Task: estimate the PBEsol result for AlPO₃Se (P1).
Answer: lowest Γ-point phonon frequency excluding acoustic modes (imaginary reported as negative) 67.66 1/cm, average ε∞ 3.046 and directionally averaged long-wavelength refractive index 1.745

Task: estimate the PBEsol result for PbCd5Te5S (R3).
Answer: formation energy -0.3 eV atom⁻¹

Task: estimate the PBEsol result for Ca₄GeTe₅ (I4).
Answer: lowest Γ-point phonon frequency excluding acoustic modes (imaginary reported as negative) 54.83 1/cm, average ε∞ 8.999, average κL at 300 K 3.252 W/m-K, κL perpendicular to c at 300 K 3.192 W/m-K, phonon thermal conductivity along the c-axis at 300 K 3.370 W/m-K and direction-averaged lattice contribution to the thermal conductivity at 300 K with every element isotopically pure 3.306 W/m-K

Task: estimate the SCAN result for In₂Ge₂Te₇ (Fd3̄m).
Answer: electronic density of states near the Fermi level (within about 0.4 eV) 0.809 states/eV per atom

Task: estimate the r2SCAN result for YInO₃ (P6₃/mmc) (with the lattice vectors of LaInO₃).
Answer: lowest Γ-point phonon frequency excluding acoustic modes (imaginary reported as negative) -79.94 1/cm

Task: estimate the PET-OMat-S (machine-learned potential) result for Hf2Al (I4/mcm).
Answer: formation energy -0.3 eV atom⁻¹

Q: What does r2SCAN give for W₂Co (Fmmm)?
A: The electronic density of states near the Fermi level (within about 0.2 eV) is 0.541 states/eV per atom, the avg. Fermi velocity vF is 4.693 10⁵ m/s, the G_Hill is 102.9 GPa, the E_VRH is 277.4 GPa, the Poisson's ratio (Voigt–Reuss–Hill average) is 0.348 and the polycrystalline longitudinal sound velocity is 5.110 km s⁻¹.

Q: What does r2SCAN give for KNa2POS3 (Cm) (+3% biaxial strain in the (001) plane)?
A: The maximum first-shell bond length around oxygen is 1.532 Å and the out-of-plane strain normal to (001) is -5.923 %.

Task: estimate the PBEsol result for Rb₂Li₄PSb (Pmm2).
Answer: θD from the mean sound velocity 229.8 K

Q: What does vdW-DF2 give for InAl₃N₂As₂ (P3m1) (-0.5% biaxial strain parallel to (112̄0))?
A: The electronic density of states near the Fermi level (within about 0.2 eV) is 0.082 states/eV per atom, the strain energy Es is 0.418 meV per atom and the ⟨σ∥⟩ (tension positive) is -0.681 GPa.

Q: What does r2SCAN give for CaPt₂Sn (P4/mmm)?
A: The volumetric mass density is 11.96 g/cc, the mean nearest-neighbor separation is 2.922 Å, the unit-cell parameter a is 4.592 Å, the lattice parameter c is 3.614 Å and the average of the 8 shortest interatomic distances from the Pt site is 2.922 Å.

Task: estimate the PBEsol result for FrAuSe (Cmcm).
Answer: harmonic mean of the directional hole effective masses 0.251 m_0, G_Hill 4.43 GPa, E_VRH 12.04 GPa, Poisson's ratio (Voigt–Reuss–Hill average) 0.358 and polycrystalline longitudinal sound velocity 1.705 km s⁻¹

Task: estimate the PBEsol result for In₂Ga₅As₇ (R3m).
Answer: volume 24 A^3/atom

Task: estimate the r2SCAN result for SrMgTe₂ (R3̄m) (with the lattice vectors of CaMgTe₂).
Answer: mean nearest-neighbor separation 3.023 Å and average of the 6 shortest interatomic distances from the Sr site 3.224 Å

Task: estimate the MACE-MPA-0 (machine-learned potential) result for TiAl₂ (Cmmm) (sheared by +6.75% between the [100] and [001] axes).
Answer: lowest Γ-point phonon frequency excluding acoustic modes (imaginary reported as negative) 192.6 1/cm

Q: What does PBEsol give for ordered PbS₀.₅Se₀.₅ (C2/m)?
A: The bulk modulus K is 56 GPa.

Q: What does HSE06 give for CaWO₄ (I4₁/a)?
A: The theoretical band-gap energy is 5.2 eV.

Task: estimate the r2SCAN result for V2Rh3 (Immm) (at 16 GPa).
Answer: lowest Γ-point phonon frequency excluding acoustic modes (imaginary reported as negative) 102.2 1/cm

Q: What does r2SCAN give for TaPdGe2 (P4/nmm)?
A: The formation energy is -0.2 eV atom⁻¹.

Q: What does r2SCAN give for Ba₄Li₃AgAs₄ (Imm2) (with the lattice vectors of Ba₄Li₃AgP₄)?
A: The lowest Γ-point phonon frequency excluding acoustic modes (imaginary reported as negative) is 70.20 1/cm.

Q: What does PBEsol give for InAlSTe (Pm)?
A: The electron band mass is 0.22 m_0.

Task: estimate the BEEF-vdW result for half-Heusler HfPdSn (at 1.5 GPa).
Answer: volume 21 A^3/atom
Experimentally, HfPdSn (F-43m) at ambient pressure has a volume of 20.83 Å³/atom (diffraction).

Q: What does PBEsol+D3 give for GaAl₂As₃ (P3m1)?
A: The theoretical minimum vertical band gap is 1.237 eV.

Task: estimate the PBEsol result for CaLa7Zn2 (Amm2).
Answer: volume 31 A^3/atom